* Ni$_{11}$O$_{10}$ (P$\bar{3}$m1, #164): r2SCAN bulk modulus B$_0$ 206 GPa
* ZrTa$_{11}$Ge$_{24}$ (C222, #21): r2SCAN bulk modulus B$_0$ 159 GPa
* CaTh3C2 (I4/mmm): r2SCAN total magnetic moment per atom 0.00 μ_B/atom
* RbTaNb2O8 (Cmcm): HSE06 calculated band gap E$_g$ 4.21 eV
* Ir$_2$Si$_3$Te$_3$ (R$\bar{3}$, #148): HSE06 calculated lowest direct bandgap 1.75 eV, calculated E$_g$^SOC 1.48 eV
* Be7C2N2 (P-4m2), (201) surface: r2SCAN specific surface energy 1.77 J/m2
* Ba$_6$CuSb$_2$ (P$\bar{6}$2m, #189): r2SCAN modulus of rigidity 11 GPa, Young's modulus 27 GPa
* Zr$_9$C$_6$As$_4$ (C2/m, #12): r2SCAN volume per atom 16.2 Å3/atom
* V$_6$O$_7$ (R$\bar{3}$, #148): r2SCAN largest atom-resolved magnetic moment 1.87 μB, μ_0M_s 0.00 T, E(lowest non-FM order) − E(FM) -283 meV per magnetic atom
* Ca$_2$NiIrO$_6$ (P2$_1$/c, #14): r2SCAN+U ρ$_{calc}$ 6.25 g cm⁻³, energy above the convex hull of competing phases -24 meV atom⁻¹
* Sc$_2$Zr$_3$Pb$_2$B$_8$ (P$\bar{3}$m1, #164): r2SCAN E$_{form}$ -0.83 eV atom⁻¹
* Ge$_3$Se$_4$ (C2/m, #12): r2SCAN+rVV10 total magnetic moment per atom 0.00 μ_B/atom
* Hf9C4N6 (P-1): r2SCAN volume per atom 12.5 Å3/atom
* Cu2TiMo3Se8 (R-3m): r2SCAN+rVV10 modulus of rigidity 44 GPa, Young's modulus 112 GPa
* CoScCrO$_4$ (Imma, #74): r2SCAN largest atom-resolved magnetic moment 2.42 μB, μ_0M_s 0.00 T, E(lowest non-FM order) − E(FM) -65 meV per magnetic atom
* CaGa2O4 (P21/c), interstitial H: r2SCAN, against HSE06's band edges donor depth below E$_c$ 0.89 eV, depth of the deepest CTL from the closest band edge 0.89 eV, acceptor level above the VBM 3.99 eV, formation energy of interstitial H⁺ with the Fermi level at the valence band maximum (H$_2$ gas reference) -2.24 eV
* SiB$_4$CP$_4$(20$\bar{3}$) surface (Cm, #8): r2SCAN+rVV10 (remark: may be polar) specific surface energy 2.55 J/m2
* K$_2$BeSiH$_6$ (P3m1, #156), neutral silicon vacancy: r2SCAN M$_{tot}$(with vacancy) − M$_{tot}$(pristine) 0.00 μB
* Ba$_2$AgBr$_3$ (P2$_1$/m, #11): r2SCAN+rVV10 total magnetic moment per atom 0.00 μ_B/atom
* ZrAu(110) surface (P4/nmm, #129): LDA work function 4.44 eV
* LuHO(331) surface (F$\bar{4}$3m, #216): r2SCAN specific surface energy 1.14 J/m2
* RePt$_4$ (I4/m, #87): r2SCAN ρ$_{calc}$ 21.40 g cm⁻³, energy above the convex hull of competing phases 5 meV atom⁻¹, atomization energy per atom 6.11 eV atom⁻¹, DOS(E$_F$) 0.60 per eV per atom
* Ag$_7$MgAl$_7$TcF$_{32}$ (P1, #1): r2SCAN E$_{form}$ -2.94 eV atom⁻¹
* Cu$_4$BeSi$_2$S$_7$(010) surface (Cc, #9): r2SCAN IP 4.81 eV
* L10 PdZn (P4/mmm, #123): r2SCAN ρ$_{calc}$ 10.25 g cm⁻³, energy above the convex hull of competing phases -69 meV atom⁻¹, atomization energy per atom 3.38 eV atom⁻¹, DOS(E$_F$) 0.20 per eV per atom
* Ba$_3$(O$_2$)$_7$ (C2/m, #12): r2SCAN+rVV10 volume per atom 16.4 Å3/atom
* AgBe2AlTe4 (Pmn21): r2SCAN+rVV10 total magnetic moment per atom 0.00 μ_B/atom
* Zr$_4$VMoC$_2$N$_2$(001) surface (Pmma, #51): r2SCAN work function 2.30 eV
* MoO$_3$ (P2$_1$2$_1$2, #18): r2SCAN calculated lowest direct bandgap 2.06 eV; vs experimental value: MoO3 (orthorhombic alpha-MoO3, Pnma): smallest direct gap = 3.2 eV (nanostructure, diffuse reflectance spectroscopy)
* Ti$_4$Ge$_2$N$_3$ (R$\bar{3}$m, #166): r2SCAN volume per atom 11.9 Å3/atom
* RbNaSr2Ru6As6 (P4mm): r2SCAN+rVV10 area-averaged γ of the equilibrium crystal shape (ECS) 0.46 J/m2, fraction of the Wulff shape covered by the predominant {hkl} family 78 %, flatness of the equilibrium crystal habit 6.94, elongation of the equilibrium morphology 1, sphericity Ψ of the equilibrium particle shape 0.54, formation energy ΔE$_f$ for a 5 nm crystallite -0.500 eV atom⁻¹
* double perovskite Ca$_3$WO$_6$(110) surface: r2SCAN specific surface energy 1.19 J/m2